Calculated properties

Compound & Space group & Functional & Average volume per atom [Å³/atom] & measured \\
\hline
YZn & R-3m & DFT-LDA & 21.0 & YZn (Pm-3m): volume = 22.56 Å³/atom (diffraction) \\
LaCuS2 & R-3m & MACE-MPA-0 (machine-learned potential) & 30.3 & LaCuS2 (P21/c): volume = 20.86 Å³/atom (diffraction) \\
CrB-type calcium monosilicide & - & DFT (PBEsol) & 23.1 & volume = 24.22 Å³/atom (diffraction) \\
YAl2Si2 & P-3m1 & PET-OMAD-S (machine-learned potential) & 19.6 & volume = 20.06 Å³/atom (diffraction) \\